Computed values

Formula & Symmetry & System & Functional & Remark & Calculated widest gap near the Fermi level [eV] & Calculated gap between filled and empty levels [eV] & observed \\
\hline
Pt$_{3}$SnS$_{2}$Se$_{6}$ & - & neutral Se-site vacancy (site 6 of 6) in a sheet, 36-atom cell & BEEF-vdW & - & 0.539 & 0.539 & - \\
Ag$_{3}$PSe$_{4}$ & No. 31 & Nb atom occupying an Ag lattice site (site 2 of 2), 1 in 12 & DFT-HSE06 & - & 0.609 & 0.609 & - \\
Al$_{3}$GaIn$_{2}$Sb$_{6}$ & No. 1 & Pb atom occupying an Al lattice site (site 1 of 2), 1 in 9 & DFT-r2SCAN & - & 0.530 & 0.000 & - \\
BaTa2O6 & P4/mmm & neutral Ta vacancy, 36-atom cell & TASK & - & 2.471 & 0.000 & undoped BaTa2O6 (orthorhombic): band gap 4.1 eV \\
CdCu$_{2}$SiS$_{2}$Te$_{2}$ & No. 5 & I atom occupying a Te lattice site, 1 in 8 & DFT-r2SCAN & - & 0.720 & 0.000 & - \\
BeHgZnS3 & Imm2 & As substituting for S (next to 2 Be), 1 in 15 & BEEF-vdW & - & 0.932 & 0.167 & - \\
ZrHf$_{3}$S$_{2}$Se$_{6}$ & No. 8 & - & r2SCAN+rVV10 & - & 0.788 & 0.788 & - \\
CdGeP$_{2}$ chalcopyrite & - & Na atom occupying a Cd lattice site, 1 in 10 & DFT-HSE06 & - & 1.665 & 0.000 & undoped CdGeP2 (I-42d): band gap 1.72 eV \\
IrCaNaH$_{6}$ & No. 216 & - & DFT-HSE06 & - & 4.819 & 4.819 & - \\
ZrSrGeO$_{5}$ & No. 15 & Sn atom occupying a Zr lattice site, 1 in 4 & GW (G0W0@HSE06) & - & 6.349 & 6.349 & - \\
Cd2SSe & P-4m2 & neutral S vacancy, 32-atom cell & HSEsol & - & 1.743 & 1.743 & - \\
antiferrodistortive TiSrO$_{3}$ & - & Na atom occupying a Ti lattice site, 1 in 8 & DFT-PBEsol & doubtful: the moment doesn't fit the electron count, so bands are partly filled on this k-mesh & 2.077 & 0.000 & undoped TiSrO3 (perovskite, I4/mcm): band gap 3.22 eV (single crystal, 8 K, photoluminescence) \\
Al$_{3}$GaP$_{2}$As$_{2}$ & No. 156 & neutral As on the P site (next to 4 Al), 32-atom cell & DFT-r2SCAN & - & 1.719 & 1.719 & - \\
AlBN$_{2}$ & No. 160 & - & DFT-HSE06 & - & 4.467 & 4.467 & - \\
MgB4 & Pnma & Co substituting for B (4-fold site), 1 in 32 & evGW0@r2SCAN & - & 0.761 & 0.761 & - \\
beta-TeO$_{3}$ & - & - & DD-r2SCANH & - & 3.743 & 3.743 & band gap 3.25 eV (VF3-type rhombohedral (phase I, beta-TeO3), powder) \\
SnHfCd$_{4}$O$_{8}$ & No. 10 & neutral Cd-site vacancy (site 2 of 2), 28-atom cell & DFT-HSE06 & - & 2.354 & 0.405 & - \\
K2HSBr & P21/m & Rb substituting for K (7-fold site), 1 in 12 & DD-r2SCANH & - & 6.536 & 6.536 & - \\
CaGe2O5 & P-1 & Si substituting for O (site 1 of 5), 1 in 20 & DFT-HSE06 & - & 2.575 & 2.575 & - \\
GaInS$_{2}$Se & No. 8 & Br atom occupying a S lattice site (next to 1 Ga and 2 In), 1 in 12 & DFT-r2SCAN & - & 0.650 & 0.000 & - \\
alpha-Ga$_{2}$O$_{3}$ & No. 167 & - & HSE03 & - & 4.253 & 4.253 & band gap 5.1 eV (α, corundum) \\
SrMg2H6 & P4/mmm & - & PBE0 & - & 4.441 & 4.441 & - \\
Al$_{2}$CaO$_{4}$ & No. 11 & Nb atom occupying an Al lattice site (site 2 of 2), 1 in 8 & mBEEF & - & 3.488 & 0.933 & - \\
TlSbP$_{2}$S$_{6}$ & No. 4 & In atom occupying a Tl lattice site, 1 in 4 & DFT-HSE06 & - & 2.703 & 2.703 & undoped TlSbP2S6 (P21): band gap 2.34 eV (powder, diffuse reflectance) \\
Bi$_{2}$Ba$_{4}$S & No. 12 & - & evGW0@r2SCAN & - & 0.650 & 0.650 & - \\
KTaO3 & Pm-3m & Na substituting for K, 1 in 8 & optB86b-vdW & - & 2.183 & 2.183 & undoped KTaO3 (perovskite, Pm-3m): band gap 3.6 eV \\
LiN$_{3}$ & No. 166 & C atom occupying a N lattice site (1-fold site), 1 in 24 & BEEF-vdW & - & 2.874 & 0.000 & - \\
InMgF$_{5}$ & No. 15 & - & DFT-HSE06 & - & 7.077 & 7.077 & - \\
AgScTe$_{2}$ & No. 113 & neutral Te-site vacancy, 32-atom cell & GW (G0W0@PBEsol) & - & 1.204 & 1.204 & - \\
triclinic CuWO4 & P-1 & Sc substituting for Cu, 1 in 4 & r2SCAN0 & not the ground state; doubtful & 2.037 & 2.037 & undoped CuWO4 (triclinic, wolframite-related, P-1): band gap 2.3 eV (300 K, optical absorption) \\
ZnCdMg$_{6}$O$_{8}$ & No. 65 & - & DFT-HSE06 & - & 3.557 & 3.557 & - \\
CdSb$_{2}$Se$_{4}$ & No. 12 & - & rVV10 & - & 0.393 & 0.393 & - \\